Calculated properties

crystal  symmetry  system  method  remark  highest zone-center phonon frequency [cm-1]  measured
GeSi3  R3m  -  GFN1-xTB (tight binding)  without LO-TO splitting  443  Si0.75Ge0.25 (diamond-type random alloy, Fd-3m): highest zone-centre phonon = 502 cm⁻¹ (film, 300 K, Raman scattering)
ordered Sn0.25Si0.75C  Amm2, #38  -0.8% [100] uniaxial strain  SevenNet-l3i5 (machine-learned potential)  without LO-TO splitting  808  -